FeCoNi in Pnma
functional: DFT (PBEsol)
B_0: 222 GPa
experiment: FeCoNi (alloy, Fm-3m): bulk modulus = 177 GPa (from single-crystal sound velocities)

CaCuO2 in P21/m, P = 4 GPa
functional: DFT (r2SCAN)
DOS near E_F (about ±0.2 eV): 0.228 states/eV per atom

HfPd4In3 in R-3m
functional: DFT (PBEsol)
minimum optical phonon frequency ω_min at the Γ point (imaginary modes negative): 57.08 1/cm
reflectivity R(λ = 589 nm): 51.83 %
refractive index at a wavelength of 589 nm: 2.867
absorption index k at 589 nm: 2.976
refractive index at a wavelength of 193 nm: 1.517
absorption index k at 193 nm: 2.272

Li3SO4F in P-43m
functional: DFT (r2SCAN)
calculated minimum direct energy gap: 7.919 eV

Ta2SnO6 in C2/m
functional: MACE-MPA-0 (machine-learned potential)
B_0: 106 GPa

Ti3Fe4Ga in P4/mmm, +1.5% biaxial strain in the (001) plane
functional: TM
V/N: 12.6 Å³ per atom

Bi12ZrO20 sillenite
functional: DFT (r2SCAN)
hole effective mass m_h* harmonically averaged over directions: 0.942 m₀

B2 CoFe in Pm-3m, (110) in-plane biaxial strain of +3%
functional: EAM (force field)
V/N: 11.8 Å³ per atom
experiment: unstrained CoFe (Pm-3m): volume = 11.66 Å³/atom (diffraction)